Calculated properties

When BeCu2Cl4 [I-42m] is calculated with HSE06, the calculated band gap is 4.1 eV.

When the (010) surface of Hg2ZnSeTe2 [Cm] (4.4 Å film) is calculated with HSE06, the calculated band gap is 2.3 eV.

We ran LDA on the (001) tin(IV) oxide surface [Fd-3m, No. 227] (thickness t = 6.7 Å) and found that its calculated band gap is 1.2 eV. Measurements on bulk SnO2 (phase not stated) find a band gap of 3.6 eV (macroscopic bulk).

When SbTaO4 [Cmc21] is calculated with mBJ, the calculated band gap is 3.6 eV. Experiment gives SbTaO4 (Pna21) a band gap of 3.7 eV (powder, diffuse reflectance).

When the (110) surface of CaPb [P4/mmm] (10.1 Å film) is calculated with HSE06, the calculated band gap is 0.0 eV.

When the (11-20) Ga3BN2P2 surface [P3m1, No. 156] (thickness t = 6.7 Å) is calculated with WC, the calculated band gap is 1.2 eV.

We ran HSE03 on the (100) orthorhombic cadmium metastannate surface (thickness t = 11.2 Å) and found that its calculated band gap is 2.2 eV. When bulk CdSnO3 (Pnma) is measured, the band gap is 3.0 eV (powder).

When In6N3PAs2 [P31m, No. 157] is calculated with LDA, the calculated band gap is 0.0 eV.

When the (010) copper metagermanate surface [P21/c, No. 14] (thickness t = 10.1 Å) is calculated with HISS, the calculated band gap is 4.2 eV. Experimentally, bulk CuGeO3 (orthorhombic chain germanate, Pmma) has a band gap of 3.5 eV (optical absorption).

We ran r2SCAN on the (100) surface of InGaAl3P5 [Imm2] (7.8 Å film) and found that its calculated band gap is 1.6 eV.

When the (11-20) Ga2IrBa surface [R-3m, No. 166] (thickness t = 8.6 Å) is calculated with r2SCAN, the calculated band gap is 0.0 eV.

When the (001) diyttrium tritelluride surface [Fddd, No. 70] (thickness t = 6.4 Å) is calculated with HISS, the calculated band gap is 2.1 eV.